DFT results

Formula  Space group  System  Theory  Remark  Result  expt.
Ti3GeO8  P-4m2  -  PET-OMAD-S (machine-learned potential)  -  κl,avg (300 K) 8.169 W/(m·K); κL perpendicular to c at room temperature 10.46 W/(m·K); c-axis lattice thermal conductivity at room temperature 3.576 W/(m·K); average κL at room temperature (isotopically pure) 8.214 W/(m·K)  -
tetragonal bismuth oxyselenide  I4/mmm, no. 139  sheared by +3.6% between the [100] and [001] axes  PET-OMat-S (machine-learned potential)  -  κl,avg (300 K) 1.616 W/(m·K); κL perpendicular to c at room temperature 1.985 W/(m·K); c-axis lattice thermal conductivity at room temperature 0.877 W/(m·K); average κL at room temperature (isotopically pure) 1.621 W/(m·K)  unstrained Bi2O2Se (I4/mmm): thermal conductivity 1 W/(m K) (polycrystal, 295 K, measured total); unstrained Bi2O2Se (I4/mmm): thermal conductivity 1.74 W/(m K) (single crystal, in the basal plane, 300 K, frequency-domain thermoreflectance), thermal conductivity 0.92 W/(m K) (single crystal, along c, 300 K, frequency-domain thermoreflectance)
tetragonal Al5P4As  I-4, no. 82  pressure: 2 GPa  PET-OMat-S (machine-learned potential)  -  κl,avg (300 K) 40.59 W/(m·K); κL perpendicular to c at room temperature 41.07 W/(m·K); c-axis lattice thermal conductivity at room temperature 39.65 W/(m·K); average κL at room temperature (isotopically pure) 40.59 W/(m·K)  -
cubic Ga4AsN3  P-43m, no. 215  -  DFT (PBEsol)  metallic, and in good metals electrons carry most of the heat; the lattice part leaves out scattering by electrons, so may be too high  κl,avg (300 K) 29.16 W/(m·K); average κL at room temperature (isotopically pure) 29.91 W/(m·K)  -
trigonal Zn2NaRbP2  P-3m1, no. 164  -  DFT (r2SCAN)  -  κl,avg (300 K) 3.594 W/(m·K); κL perpendicular to c at room temperature 4.857 W/(m·K); c-axis lattice thermal conductivity at room temperature 1.069 W/(m·K); average κL at room temperature (isotopically pure) 3.711 W/(m·K)  -
tetragonal CdZnS2  P-4m2, no. 115  -  PET-OMAD-S (machine-learned potential)  -  κl,avg (300 K) 15.56 W/(m·K); κL perpendicular to c at room temperature 16.33 W/(m·K); c-axis lattice thermal conductivity at room temperature 14.01 W/(m·K); average κL at room temperature (isotopically pure) 16.72 W/(m·K)  -
hexagonal SrBa7O8  P-6m2, no. 187  -  PET-OMAD-S (machine-learned potential)  -  κl,avg (300 K) 2.221 W/(m·K); κL perpendicular to c at room temperature 1.962 W/(m·K); c-axis lattice thermal conductivity at room temperature 2.741 W/(m·K); average κL at room temperature (isotopically pure) 2.224 W/(m·K)  -
InAl3P3As  Amm2  at 2 GPa  PET-OMat-S (machine-learned potential)  -  κl,avg (300 K) 22.69 W/(m·K); average κL at room temperature (isotopically pure) 22.72 W/(m·K)  -
tetragonal Ga8Sb5As3  I-4m2, no. 119  -  DFT (r2SCAN)  -  κl,avg (300 K) 21.10 W/(m·K); κL perpendicular to c at room temperature 20.92 W/(m·K); c-axis lattice thermal conductivity at room temperature 21.47 W/(m·K); average κL at room temperature (isotopically pure) 21.46 W/(m·K)  -
LiTaRuSi  F-43m  -  DFT (r2SCAN)  -  κl,avg (300 K) 27.84 W/(m·K); average κL at room temperature (isotopically pure) 28.68 W/(m·K)  -
rock salt magnesium selenide  Fm-3m, no. 225  -  DFT (PBEsol)  -  κl,avg (300 K) 11.99 W/(m·K); average κL at room temperature (isotopically pure) 12.35 W/(m·K)  -
Al3PSb2  Imm2  +4.5% biaxial strain in the (001) plane  PET-OMat-S (machine-learned potential)  -  κl,avg (300 K) 22.63 W/(m·K); average κL at room temperature (isotopically pure) 23.02 W/(m·K)  -
rhombohedral B2AsP  R3m, no. 160  superlattice period 1 + 1  DFT (PBEsol)  -  κl,avg (300 K) 363.6 W/(m·K); κL perpendicular to c at room temperature 406.4 W/(m·K); c-axis lattice thermal conductivity at room temperature 277.9 W/(m·K); average κL at room temperature (isotopically pure) 388.5 W/(m·K)  -
HfSnO4  I-4m2  +1.6% biaxial strain in the (110) plane  PET-OMAD-S (machine-learned potential)  -  κl,avg (300 K) 16.34 W/(m·K); κL perpendicular to c at room temperature 19.84 W/(m·K); c-axis lattice thermal conductivity at room temperature 9.341 W/(m·K); average κL at room temperature (isotopically pure) 16.52 W/(m·K)  -
trigonal Al2AuAgO4  P-3m1, no. 164  superlattice period 2 + 2  DFT (r2SCAN)  -  κl,avg (300 K) 36.68 W/(m·K); κL perpendicular to c at room temperature 42.50 W/(m·K); c-axis lattice thermal conductivity at room temperature 25.06 W/(m·K); average κL at room temperature (isotopically pure) 36.90 W/(m·K)  -
cubic ZnMg3O4  Pm-3m, no. 221  pressure: 10 GPa  DFT (r2SCAN)  -  κl,avg (300 K) 40.45 W/(m·K); average κL at room temperature (isotopically pure) 43.15 W/(m·K)  -
orthorhombic SnZrO4  Cmmm, no. 65  -  PET-OMAD-S (machine-learned potential)  -  κl,avg (300 K) 25.50 W/(m·K); average κL at room temperature (isotopically pure) 26.20 W/(m·K)  -
hexagonal VLiO2  P63/mmc, no. 194  -  PET-OMAD-S (machine-learned potential)  -  κl,avg (300 K) 35.50 W/(m·K); κL perpendicular to c at room temperature 49.92 W/(m·K); c-axis lattice thermal conductivity at room temperature 6.663 W/(m·K); average κL at room temperature (isotopically pure) 36.35 W/(m·K)  -
rhombohedral zinc silicon nitride  R3m, no. 160  pressure: 9 GPa  PET-OMat-S (machine-learned potential)  -  κl,avg (300 K) 56.87 W/(m·K); κL perpendicular to c at room temperature 61.89 W/(m·K); c-axis lattice thermal conductivity at room temperature 46.84 W/(m·K); average κL at room temperature (isotopically pure) 66.29 W/(m·K)  -
tetragonal Zn3MgO4  P-4m2, no. 115  (001) plane strained biaxially by +2%  DFT (r2SCAN)  -  κl,avg (300 K) 30.84 W/(m·K); κL perpendicular to c at room temperature 33.61 W/(m·K); c-axis lattice thermal conductivity at room temperature 25.28 W/(m·K); average κL at room temperature (isotopically pure) 33.11 W/(m·K)  -
wurtzite beryllia  -  -  DFT (PBEsol)  -  κl,avg (300 K) 359.7 W/(m·K); κL perpendicular to c at room temperature 360.4 W/(m·K); c-axis lattice thermal conductivity at room temperature 358.4 W/(m·K); average κL at room temperature (isotopically pure) 367.0 W/(m·K)  thermal conductivity 2.72 W/(cm K), or 272 W/(m K) (alpha, 300 K), thermal conductivity 370 W/(m K) (bromellite, in the basal plane), thermal conductivity 240 W/(m K) (99.5% pure ceramic)
orthorhombic strontium thioaluminate  Cccm, no. 66  -  PET-OMat-S (machine-learned potential)  -  κl,avg (300 K) 3.597 W/(m·K); average κL at room temperature (isotopically pure) 3.633 W/(m·K)  -
Cd2SeS  P-4m2  2 + 2 superlattice  DFT (PBEsol)  doubtful: the k-mesh, or the interpolation on it, may be too coarse  κl,avg (300 K) 7.766 W/(m·K); c-axis lattice thermal conductivity at room temperature 7.356 W/(m·K); average κL at room temperature (isotopically pure) 7.947 W/(m·K)  -
ScAuO2  P63/mmc  -0.5% biaxial strain in the (0001) plane  PET-OMat-S (machine-learned potential)  -  κl,avg (300 K) 14.89 W/(m·K); κL perpendicular to c at room temperature 12.34 W/(m·K); c-axis lattice thermal conductivity at room temperature 20.01 W/(m·K); average κL at room temperature (isotopically pure) 14.90 W/(m·K)  -
K2ZnF4  I4/mmm  -  PET-MAD-S 1.6 (machine-learned potential)  -  κl,avg (300 K) 2.144 W/(m·K); κL perpendicular to c at room temperature 2.337 W/(m·K); c-axis lattice thermal conductivity at room temperature 1.759 W/(m·K); average κL at room temperature (isotopically pure) 2.148 W/(m·K)  -
2H-ScCuO2  P63/mmc  -  PET-MAD-S 1.6 (machine-learned potential)  -  κl,avg (300 K) 24.54 W/(m·K); κL perpendicular to c at room temperature 20.72 W/(m·K); c-axis lattice thermal conductivity at room temperature 32.17 W/(m·K); average κL at room temperature (isotopically pure) 25.20 W/(m·K)  -
AlN  F-43m  +1.5% biaxial strain in the (001) plane  PET-OMat-S (machine-learned potential)  -  κl,avg (300 K) 241.2 W/(m·K); κL perpendicular to c at room temperature 244.1 W/(m·K); c-axis lattice thermal conductivity at room temperature 235.4 W/(m·K); average κL at room temperature (isotopically pure) 241.6 W/(m·K)  unstrained AlN (hexagonal, P63mc): thermal conductivity 285 W/(m K); unstrained AlN (phase not stated): thermal conductivity 185 W/(m K) (ceramic, sintered with 5% YF3, yttrium aluminate second phase); unstrained AlN (wurtzite, P63mc): thermal conductivity 180 W/(m K) (ceramic)
rhombohedral AlCdScO4  R3m, no. 160  -  DFT (r2SCAN)  doubtful  κl,avg (300 K) 8.492 W/(m·K); κL perpendicular to c at room temperature 10.69 W/(m·K); average κL at room temperature (isotopically pure) 8.588 W/(m·K)  -
TiO2-II  Pbcn  -  PET-OMat-S (machine-learned potential)  -  κl,avg (300 K) 5.394 W/(m·K); average κL at room temperature (isotopically pure) 5.410 W/(m·K)  TiO2 (rutile, P42/mnm): thermal conductivity 8.3 W/(m K) (298 K, orientation average from single-crystal values)
tetragonal ZrZnN2  I-42d, no. 122  -  PET-OMat-S (machine-learned potential)  -  κl,avg (300 K) 17.30 W/(m·K); κL perpendicular to c at room temperature 16.75 W/(m·K); c-axis lattice thermal conductivity at room temperature 18.39 W/(m·K); average κL at room temperature (isotopically pure) 18.01 W/(m·K)  -
In3GaP4  P-43m  -  DFT (PBEsol)  -  κl,avg (300 K) 45.72 W/(m·K)  -
15R-zinc(II) sulfide  -  (0001) plane strained biaxially by +3%  DFT (PBEsol)  doubtful: a label or description may not fit the structure that was computed  κl,avg (300 K) 23.96 W/(m·K); κL perpendicular to c at room temperature 24.67 W/(m·K); c-axis lattice thermal conductivity at room temperature 22.53 W/(m·K); average κL at room temperature (isotopically pure) 25.54 W/(m·K)  unstrained ZnS (phase not stated): thermal conductivity 0.27 W/(cm K) (300 K, pulse method), thermal conductivity 27 W/(m K) (polycrystal, CVD, multispectral grade); unstrained ZnS (wurtzite, P63mc): thermal conductivity 27 W/(m K) (in the basal plane)